Be2Zn2S3Se in P3m1 by DFT-LDA => mean atomic volume 16.9 Å³ per atom
cubic PdSe2 in No. 205, biaxially strained by +3% in the (010) plane by vdW-DF-cx => DOS within ~0.4 eV of EF 0.558 states/eV per atom
orthorhombic Nb2ZrMoO8 in No. 25 by GGA-PBEsol => DOS within ~0.4 eV of EF 0.827 states/eV per atom
monoclinic MgZn2O3 in No. 12, biaxially strained by +1.5% in the (001) plane by PBE0@PBE => theoretical direct band gap 4.042 eV; vs experimental value: MgZn2O3 (alloy, P63mc): band gap 3.99 eV (film, optical transmission)